DFT results

1. RuBiSe [P21/c]: GGA-PBEsol calculated minimum direct band gap 0.486 eV
2. TiSiC2 [P-4m2], -1.5% uniaxial strain along [110], other dimensions held: GGA-PBEsol calculated minimum direct band gap 0.320 eV
3. Mg6SSe2Te3 [Pm, No. 6]: HSE calculated minimum direct band gap 2.848 eV
4. rubidium iridium telluride RbIrTe2 [P63/mmc, No. 194]: HSE calculated minimum direct band gap 1.573 eV, directional harmonic mean hole mass ⟨1/mh*⟩⁻¹ 0.711 m0
5. ordered In0.125Ga0.375Al0.5As [R3m, No. 160]: HSE calculated minimum direct band gap 1.359 eV, directional harmonic mean hole mass ⟨1/mh*⟩⁻¹ 0.288 m0
6. CsNaPH [P3m1, No. 156], at p = 1 GPa: GW (G0W0 from HSE06) calculated minimum direct band gap 3.082 eV
7. MgSiP2 [Cm, No. 8]: optB88-vdW calculated minimum direct band gap 0.362 eV [expt.: MgSiP2 (chalcopyrite, I-42d): band gap 2.34 eV (UV-vis-NIR transmittance)]
8. rock-salt MgSe [Fm-3m, No. 225]: PBEsol+D3 calculated minimum direct band gap 2.659 eV [expt.: MgSe (zincblende, F-43m): band gap 4.0 eV]
9. Cs2HgGeSe4 [I-42m, No. 121], ε_[110] = -1.2%, uniaxial: r2SCAN+rVV10+SOC calculated minimum direct band gap 1.973 eV
10. gallium aluminum antimonide Ga2AlSb3 [I-4m2, No. 119], ε_[100] = +2.4%, uniaxial: OFR2 calculated minimum direct band gap 0.475 eV
11. ordered In0.25Al0.75P [Amm2, No. 38], at p = 1.5 GPa: HSE calculated minimum direct band gap 2.151 eV
12. ZnB2GeO6 [R-3, No. 148]: r2SCAN+rVV10 calculated minimum direct band gap 4.996 eV
13. zirconium sulfide ZrS2 [R-3m, No. 166], +1% biaxial strain in (0001), no Poisson relaxation: vdW-DF-cx calculated minimum direct band gap 1.421 eV
14. ordered SrLuCuSe1.5S1.5 [Cm, No. 8], ε_[010] = +1.5%, uniaxial: GGA-PBEsol calculated minimum direct band gap 1.266 eV
15. cesium lithium arsenide CsLi2As [Pmmn, No. 59]: DD-RSH-CAM calculated minimum direct band gap 1.776 eV
16. 3R-MoSe2: r2SCAN+D3(BJ) calculated minimum direct band gap 1.559 eV [expt.: MoSe2 (2H, P63/mmc): smallest direct gap 1.6 eV]
17. AgAuCaGeTe4 [I-4, No. 82]: HSE calculated minimum direct band gap 0.872 eV, directional harmonic mean hole mass ⟨1/mh*⟩⁻¹ 0.333 m0
18. magnesium lead tin selenide MgPb3Sn2Se6 [P3m1, No. 156], +5.4% [11-20]/[1-100] shear strain: HISS (remark: doubtful: the cells may differ in a second way, such as a distortion that only some of them made, so their differences needn't come from the stated change) calculated minimum direct band gap 0.564 eV, strain energy Es 4.605 meV atom⁻¹, shear stress 1.055 GPa
19. cesium rubidium bismuth fluoride CsRb2BiF6 [R3, No. 146]: r²SCAN calculated minimum direct band gap 5.379 eV
20. strontium oxide SrO [P42/mnm, No. 136], lattice fixed to that of BaO: B3LYP calculated minimum direct band gap 3.722 eV [expt.: SrO (Fm-3m): smallest direct gap 5.79 eV (at X, at an unstated temperature, by optical measurements, on a single crystal)]
21. titanium tin oxide TiSnO4 [I-4m2, No. 119], +4.5% isotropic strain within the (001) plane: mBEEF calculated minimum direct band gap 2.958 eV
22. stannite Cu2HgSiTe4, ε_[100] = +0.8%, uniaxial: GW (G0W0 from r2SCAN) calculated minimum direct band gap 0.484 eV
23. ZnIn2SiN4 [I-42m, No. 121], lattice fixed to that of ZnIn2GeN4: PBE0 calculated minimum direct band gap 2.769 eV
24. LiGaSeS [I212121], +1.5% biaxial strain in the (001) plane: optB88-vdW calculated minimum direct band gap 2.245 eV
25. lithium scandium tin oxide LiScSn2O6 [R3, No. 146], ε_[0001] = +2.4%, uniaxial: N12 calculated minimum direct band gap 2.795 eV
26. CsK4CuO2S [P4/mmm]: MS-B86bl calculated minimum direct band gap 1.683 eV
27. ordered InP0.25As0.25Sb0.5 [P-4m2, No. 115]: HISS+SOC calculated minimum direct band gap 0.398 eV, directional harmonic mean hole mass ⟨1/mh*⟩⁻¹ 0.073 m0
28. copper aluminum sulfide CuAlS2 [P63/mmc, No. 194], ε_[11-20] = +2.4%, uniaxial: vdW-DF-C09 calculated minimum direct band gap 1.622 eV [expt.: unstrained CuAlS2 (chalcopyrite, I-42d): band gap 3.5 eV (298 K)]
29. Sn2Ge2S3Se [Cm], +1% biaxial strain in the (001) plane: HSE calculated minimum direct band gap 0.226 eV
30. MgBeGe2P4 [I-4, No. 82], -1.2% isotropic strain within the (001) plane: GGA-PBEsol calculated minimum direct band gap 1.210 eV
31. copper mercury aluminum selenide CuHg2AlSe4 [I-42m, No. 121]: HSE calculated minimum direct band gap 0.903 eV, directional harmonic mean hole mass ⟨1/mh*⟩⁻¹ 0.208 m0
32. ordered Mg0.5Cd0.25Zn0.25S [P-4m2, No. 115]: DD-RSH-CAM+SOC calculated minimum direct band gap 4.153 eV